DFT-LDA predicts that TiMo3S4Te4 (P3m1) (under uniaxial strain of +0.5% in the [11-20] direction) has a calculated bandgap energy of 0.00 eV.
r2SCAN+rVV10 predicts that SnS (P3m1) has a length of lattice vector a of 3.753 angstrom, a mass per unit volume of 4.526 g/cm^3, an avg. NN distance r_NN of 2.617 angstrom, a minimum first-shell coordination distance d_min of Sn of 2.617 angstrom and a maximum first-shell bond length around tin of 2.617 angstrom. In the lab, SnS (orthorhombic, Pnma) shows a density of 5.22 g/cm³ (298 K).
HSE06 hybrid DFT predicts that Ti2NbAu (Fm-3m) has a mean atomic volume of 16.4 Å³ per atom.
BEEF-vdW predicts that WNb3C4 (P-6m2) has a mean atomic volume of 11.4 Å³ per atom.
BLYP predicts that ScInO3 (Pna21) has a hole effective mass (harmonic mean over directions) of 2.208 m₀.
PET-MAD-S 1.6 (machine-learned potential) predicts that LaScOs (P4/nmm) (remark: doubtful: it relaxed to a cell whose proportions differ from the given one's by over 8%) has a Hill shear modulus of 22.81 GPa, a Young's modulus (Voigt–Reuss–Hill average) of 62.61 GPa, an elastic stiffness coefficient c11 of 100.8 GPa, an elastic stiffness coefficient c12 of 67.73 GPa, an elastic stiffness coefficient c13 of 70.24 GPa and an elastic stiffness coefficient c33 of 125.9 GPa.
vdW-DF2 predicts that Y2AlInO6 (Cm) (-1% biaxial strain parallel to (100)) has a calculated bandgap energy of 2.94 eV.
DFT (PBEsol) gives Ba2CrNbSO5 (I4mm) (remark: not the ground state) a maximum local spin moment of 2.448 μB.
optB88-vdW predicts that ZrZnAg2 (I-4m2) has an electronic DOS in a window of about ±0.2 eV centered on the Fermi energy of 0.415 states/eV per atom and a mean carrier speed at the Fermi energy of 4.524 10⁵ m/s.
r2SCAN meta-GGA predicts that orthorhombic NiGe (Pnma) has a lowest optical phonon frequency at Γ (imaginary shown as negative) of 104.5 1/cm.
r2SCAN meta-GGA predicts that NaBe4As3 (R-3m) has an average electron effective mass of 0.32 m₀.
PET-OMat-S (machine-learned potential) predicts that Co3Al2B2 (Cmmm) has a lowest optical phonon frequency at Γ (imaginary shown as negative) of 121.6 1/cm.
HSE06 hybrid DFT predicts that rock-salt KF (-0.8% biaxial strain parallel to (111)) has a mean atomic volume of 19.3 Å³ per atom. In experiments on unstrained KF (Fm-3m), the volume is 19.11 Å³/atom (diffraction).
PET-OMAD-S (machine-learned potential) gives MgLa2Hg3 (P4/mmm) (remark: without LO-TO splitting) an ω_max(Γ) of 175 1/cm.
DFT (PBEsol) gives SrTa2Pt2 (I4/mmm) (remark: without LO-TO splitting) an ω_max(Γ) of 183 1/cm.
PBEsol+D3(BJ) gives BaMgZnGa2 (I-4m2) (under uniaxial strain of -1% in the [110] direction) a calculated bandgap energy of 0.00 eV.